With DFT (PBEsol), we obtain for GaCa2IO6 (R3) (remark: without LO-TO splitting) a highest zone-center phonon of 686 cm⁻¹.

Calculations on zinc-blende GaAs (F-43m) (+1.5% uniaxial strain along [001]) with GFN1-xTB (tight binding) yield a volume of 24.2 Å³ per atom. Experimentally, unstrained GaAs (F-43m) has a volume of 22.59 Å³/atom (diffraction).

With HISS+SOC, we obtain for Pt2CuLi (Pmmm) (on the lattice of Pt2CuZn) a theoretical band gap of 0.00 eV.

Calculations on Al4P2AsSb (Amm2) with rSCAN yield a hole mass (harmonic mean over directions) of 0.273 m_e.

With DFT (PBEsol), we obtain for NaKTeBr2Cl4 (C2) an electron effective mass of 1.10 electron masses.

With WC, we obtain for LiCaAs (I4/mmm) a volume of 21.5 Å³ per atom.

With DFT (PBEsol), we obtain for Y3S2 (R-3m) an elastic constant C33 of 128.8 GPa, an elastic constant C44 of 44.79 GPa, a Poisson's ratio (Hill average) of 0.282, a longitudinal speed of sound in a polycrystal of 5.246 km/s, a transverse speed of sound in a polycrystal of 2.890 km/s and an elastic Debye temperature of 335.9 K.

Calculations on NaCsSe (P4/nmm) with DFT (PBEsol) yield a theoretical band gap of 2.11 eV.